- cubic TiBaO₃: TASK calculated smallest direct gap 2.606 eV [experiment: band gap 3.41 eV (thermal gap from high-temperature equilibrium conductivity (above 600 C), conductivity minimum vs PO2)]
- HfTiSn3S5Se5 (P3m1), -2.25% biaxial strain in the (0001) plane, other dimensions held: PBE+D3(BJ) mean distance to the nearest neighbour 2.579 Å, shortest distance from Se to its first shell of neighbours 2.657 Å, longest distance from Se to its first shell of neighbours 2.671 Å
- Hf₂CaO₅ (Cmcm), -1.5% (001) biaxial strain: r²SCAN calculated smallest direct gap 5.479 eV
- Nb₃HfSi₄ (Pm), -1.2% uniaxial strain parallel to [100]: GGA-PBEsol density of states within about 0.2 eV of the Fermi level 0.532 states/eV per atom
- Zn₆HfSrGe₃ (P6̄): GGA-PBE density of states within about 0.4 eV of the Fermi level 0.264 states/eV per atom
- AlGaN₂ (Pmn2₁), +3% (100) biaxial strain: GLLB-SC hole mass (harmonic mean over directions) 0.614 m_e
- BiTaLi₂N₄ (C2/m): GGA-PBE volume 12.1 Å³/atom
- ZnBeSe₂ (P3m1), +4.5% shear, axes [11̄00] and [0001]: GGA-PBE energy relative to the unstrained cell 3.920 meV/atom, shear stress 1.363 GPa
- NiPdSi2 (Pmn21): PET-OMat-S (machine-learned potential) shear modulus (Hill average) 55.39 GPa, Young's modulus (Hill average) 147.9 GPa, Poisson's ratio (Hill average) 0.335, longitudinal speed of sound in a polycrystal 5.761 km/s, transverse speed of sound in a polycrystal 2.868 km/s, elastic Debye temperature 401.0 K
- Sn₂Nb₂S₆TeSe (P3m1): rVV10 density of states within about 0.4 eV of the Fermi level 0.392 states/eV per atom
- TaHfC₂ (P4/mmm): WC density of states within about 0.2 eV of the Fermi level 0.270 states/eV per atom, mean Fermi velocity 7.885 10⁵ m/s
- hexagonal close-packed Al, +1% (0001) biaxial strain: PET-OMat-S (machine-learned potential) volume 16.7 Å³/atom [experiment: unstrained Al (Fm-3m): volume 16.41 Å³/atom (diffraction)]